Computed values

* Ga4PSb3 (R3m), Mg substituting for Ga (site 1 of 4), 1 in 16: PBEsol density of states within about 0.4 eV of the Fermi energy 0.138 states/eV per atom
* niobium boride Nb₃B₄ (Immm, #71), (010) surface plane, d_slab = 8.2 Å: r²SCAN calculated band gap 0.00 eV; vs expt.: bulk Nb3B4 (Immm): band gap = 0 eV (metallic, no gap)
* IrCuAl2 (Cmme): SOGGA11 density of states within about 0.4 eV of the Fermi energy 0.091 states/eV per atom
* nickel lead germanide Ni₉Pb₂Ge (P3̄m1, #164): r²SCAN volumetric mass density 11.16 g cm⁻³, average nearest-neighbor distance 2.521 Å, a 5.229 Å, c-axis lattice parameter 6.382 Å, mean Ge–neighbor distance (12 nearest neighbors) 2.551 Å, mean Pb–neighbor distance (12 nearest neighbors) 2.645 Å
* rubidium barium rhodium fluoride RbBaRhF₆ (F4̄3m, #216): SevenNet-0 (machine-learned potential) arithmetic mean of the Voigt and Reuss shear moduli 15.26 GPa, polycrystalline Young's modulus (Hill) 40.20 GPa, elastic stiffness constant C11 57.94 GPa, elastic stiffness constant C12 26.09 GPa, elastic stiffness constant C44 14.83 GPa, Poisson's ratio νH in the Hill approximation 0.318
* TaMo3Ge4Si4 (Pm): vdW-DF-cx E_form -0.29 eV atom⁻¹
* Ge3Si (P21/m), (001) surface, 13.0 Å film, hydrogen-capped: HSE06 E_vac − E_CBM 3.56 eV
* titanium(II) sulfide (P6̄m2, #187): PET-OMAD-S (machine-learned potential) average volume per atom 14.3 Å³/atom; vs expt.: TiS (R-3m): volume = 14.86 Å³/atom (diffraction)
* magnesium thallium manganese fluoride MgTl₂MnF₆ (Fm3̄m, #225), sulfur incorporated on the fluorine sublattice (S_{F}), 1 out of 18: r²SCAN (remark: doubtful: the moment doesn't fit the electron count, so bands are partly filled on this k-mesh) net spin magnetic moment per cell 15 μ_B, maximum atom-resolved spin moment 4.428 μ_B
* silver aluminum telluride AgAl₂Te₄ (P4̄2m, #111): optB88-vdW density of states within about 0.4 eV of the Fermi energy 0.419 states/eV per atom
* silver copper phosphide AgCu₅P (P4/mmm, #123), tellurium incorporated on the phosphorus sublattice (Te_{P}), 1 out of 4: vdW-DF2 density of states within about 0.4 eV of the Fermi energy 0.322 states/eV per atom
* rubidium sodium iridium fluoride RbNaIrF₆ (P312, #149), neutral hydrogen in an interstitial position (Hᵢ), 27-atom simulation cell: LDA net spin magnetic moment per cell 2 μ_B, maximum atom-resolved spin moment 0.584 μ_B